Simulation summary

[DFT (r2SCAN)] In₃Al₃Sb₄As₂ [P3m1]: cell volume per atom = 30 Å³/atom
[hybrid DFT (HSE06)] barium platinum oxide (BaPtO₃) [Cmcm]: calculated energy band gap = 2.5 eV
[DFT (r2SCAN)] Hf6SnBi2 [P-62m], +1.5% uniaxial strain along [0001]: density of electronic states g(E) within roughly 0.2 eV on either side of the Fermi level = 0.345 states/eV per atom, strain energy per atom = 1.665 meV/atom, stress along the uniaxial loading direction (positive for tension) = 1.640 GPa
[DFT (r2SCAN)] rubidium copper tungsten oxide (RbCuWO₄) [I4̄], +1.5% biaxial strain in the (001) plane: cell volume per atom = 19 Å³/atom
[GAM] Li₄SnSiS₆ [Cm] (remark: doubtful: it includes the strain energy of another functional's geometry): ΔH_f = -0.9 eV atom⁻¹
[MGGAC] 2H-ZnSe, -1.5% uniaxial strain along [1-100]: m_h* (harmonic average over directions) = 0.464 mₑ [experimental value: unstrained ZnSe (phase not stated): hole mass = 0.6 m_e (300 K, zincblende and wurtzite not distinguished)]
[DFT (LDA)] C₃Te₈ [P1̄], at 1 GPa: calculated smallest direct gap = 0.385 eV
[HSE06+D3(BJ)] C₂H₆Zn [P2₁/c], at 0.5 GPa (remark: doubtful): m_h* (harmonic average over directions) = 1.912 mₑ
[DFT (r2SCAN)] high-temperature tetragonal La₂NiO₄, +4.5% uniaxial strain along [001] (remark: not the ground state; doubtful: two programs disagree under PBEsol): strain energy per atom = 16.81 meV/atom
[PET-OMat-S (machine-learned potential)] cesium indium chromium chloride (Cs₂InCrCl₆) [Fm3̄m] (remark: not the ground state): bulk modulus K = 19 GPa
[DFT-PBEsol] MoIr2Co [Ama2]: ΔH_f = -0.3 eV atom⁻¹
[DFT-PBEsol] hexagonal diamond Si [P63/mmc]: bulk modulus K = 94 GPa [experimental value: Si (diamond, Fd-3m): bulk modulus = 98.8 GPa]
[HSE03] In2B2PAs3 [Cm], -0.75% biaxial strain in the (010) plane: calculated energy band gap = 0.3 eV
[DFT-PBEsol] K₂SBr₃F₃ [Fmm2] (remark: doubtful): m_e* = 1.47 mₑ
[hybrid DFT (HSE06)] intermetallic CaLaAl₄ [F4̄3m]: cell volume per atom = 22 Å³/atom
[hybrid DFT (HSE06)] intermetallic Zr₈Cr [I4/mmm]: ΔH_f = 0.3 eV atom⁻¹
[hybrid DFT (HSE06)] barium strontium rhodium oxide (Ba₃SrRh₂O₉) [P3̄m1], at 3 GPa: magnetic moment per atom = 0.3 Bohr magnetons per atom
[PET-OMat-S (machine-learned potential)] Au8Zn3 [C2/m] (remark: without LO-TO splitting): highest phonon wavenumber at q = 0 (without LO–TO splitting) = 147 cm^-1
[rVV10] C₁₀H₆Te₂ [P1̄], -2.4% biaxial strain in the (001) plane: cell volume per atom = 12 Å³/atom [experimental value: unstrained C10H6Te2 (P-1): volume = 13.11 Å³/atom (298 K, diffraction)]
[DFT (r2SCAN)] intermetallic TiTaFeRh [F4̄3m]: Debye temperature from elastic constants = 334.1 K
[LAK] L12 Fe₃Pt [Pm3̄m]: density of electronic states g(E) within roughly 0.2 eV on either side of the Fermi level = 0.882 states/eV per atom, mean Fermi speed = 3.163 10⁵ m/s, spin polarization near the Fermi level = -80.06 %, maximum local spin moment = 3.144 Bohr magnetons [experimental value: ordered moment = 2.7 μB (for Fe)]
[DFT (r2SCAN)] Ag3BiSe4 [I-42m], +2.4% biaxial strain in the (001) plane, other dimensions held: density of electronic states g(E) within roughly 0.2 eV on either side of the Fermi level = 0.564 states/eV per atom, strain energy per atom = 9.770 meV/atom, direction-averaged in-plane stress σ_ip (positive for tension) = 2.189 GPa
[hybrid DFT (HSE06)] iron nickel manganese oxide (FeNiMn₂O₆) [R3] (remark: not the ground state): maximum local spin moment = 3.706 Bohr magnetons
[GLLB-SC] In₂CS [I4̄2d], +3% uniaxial strain along [110]: m_h* (harmonic average over directions) = 0.229 mₑ
[DFT-PBEsol] MgZn5Se2Te4 [P3m1]: ΔH_f = -0.5 eV atom⁻¹
[r²SCAN-L] intermetallic Ca₂MgNi₄Ga₃ [P4̄m2] (remark: doubtful: it includes the strain energy of another functional's geometry): ΔH_f = -0.4 eV atom⁻¹
[TM] yttrium titanium nitride (YTi₂N₃) [I4/mmm], +1% biaxial strain in the (001) plane: cell volume per atom = 11 Å³/atom
[SevenNet-l3i5 (machine-learned potential)] intermetallic TiCoCu [I4mm], at 5 GPa: cell volume per atom = 12 Å³/atom
[DFT (r2SCAN)] ZrCoPtAl [F-43m]: cell volume per atom = 16 Å³/atom
[DFT-PBEsol] hafnium tungsten oxide (HfWO₅) [C2/m], Cm order with 86% unlike pairs (remark: doubtful): m_e* = 0.47 mₑ
[revTPSS] indium niobium oxide (InNbO₄) [P2/c]: calculated energy band gap = 3.4 eV
[PET-OMat-S (machine-learned potential)] intermetallic Mg₄Pt₃In [P4/mmm]: cell volume per atom = 17 Å³/atom